Simulation summary

compound; symmetry; functional; bulk modulus in the Reuss approximation at T = 300 K from the r2SCAN meta-GGA [GPa]; lab value
Ti8SnSi7; No. 2; r2SCAN, Reuss's bound at 300 K; 138.5; -
D03 Fe3Co; Fm-3m; r2SCAN, Reuss's bound at 300 K; 186.1; -
VCoAs; No. 62; r2SCAN, Reuss's bound at 300 K; 161.6; -
GaSiP; No. 44; r2SCAN+rVV10, Reuss's bound at 300 K; 88.3; -
Li4Ca3Si2N6; C2/m; r2SCAN, Reuss's bound at 300 K; 99.4; -
LaCoNiAs2; No. 119; r2SCAN, Reuss's bound at 300 K; 93.1; -
Ga2Ti2O7; No. 2; r2SCAN, Reuss's bound at 300 K; 196.5; -
LiBa2AlGe2; No. 72; r2SCAN+rVV10, Reuss's bound at 300 K; 32.7; -
CrB-type ZrSi; -; r2SCAN, Reuss's bound at 300 K; 144.1; -
ZnIn2GeN4; No. 121; r2SCAN, Reuss's bound at 300 K; 152.9; -
stannite Cu2HgSnTe4; -; r2SCAN, Reuss's bound at 300 K; 46.5; -
Ta2Si; No. 140; r2SCAN, Reuss's bound at 300 K; 223.9; -
CuSn2As3; No. 9; r2SCAN, Reuss's bound at 300 K; 60.8; -
Sm; No. 225; r2SCAN, Reuss's bound at 300 K; 34.7; Sm (α, R-3m): bulk modulus 37.8 GPa (298 K)
Ni8GeSi7; No. 2; r2SCAN, Reuss's bound at 300 K; 166.4; -
CaCu2O4; I41/a; r2SCAN, Reuss's bound at 300 K; 119.2; -
La3B2N4; No. 71; r2SCAN, Reuss's bound at 300 K; 136.1; -
HfTiN; No. 109; r2SCAN, Reuss's bound at 300 K; 179.6; -
CoNi3Si8; No. 221; r2SCAN, Reuss's bound at 300 K; 166.9; -
CoNiCuGe2; Pmma; r2SCAN, Reuss's bound at 300 K; 146.8; -
Sc2TiN3; No. 139; r2SCAN, Reuss's bound at 300 K; 224.0; -
Sc3AlSi2; Immm; r2SCAN, Reuss's bound at 300 K; 92.6; -
Hf2ZrGe2; No. 127; r2SCAN, Reuss's bound at 300 K; 132.2; -
TiW2Si6; No. 21; r2SCAN, Reuss's bound at 300 K; 197.0; -
ScNbGaC; No. 187; r2SCAN, Reuss's bound at 300 K; 133.9; -
GdAgSn; No. 186; r2SCAN, Reuss's bound at 300 K; 70.4; -
L10 FeNi; No. 123; r2SCAN, Reuss's bound at 300 K; 183.4; -
Nb2SnC MAX phase; P63/mmc; r2SCAN, Reuss's bound at 300 K; 162.9; bulk modulus 180 GPa (MAX phase)
rock-salt ScN; -; r2SCAN, Reuss's bound at 300 K; 205.2; bulk modulus 221 GPa (powder, synchrotron XRD in a diamond anvil cell to 53.9 GPa)
BaLaCuO2(BO3); No. 100; r2SCAN, Reuss's bound at 300 K; 105.3; -
SbSiTe3; No. 148; r2SCAN+rVV10, Reuss's bound at 300 K; 19.2; -
CrN2; No. 194; r2SCAN, Reuss's bound at 300 K; 314.6; bulk modulus 286 GPa (in situ high-pressure X-ray diffraction)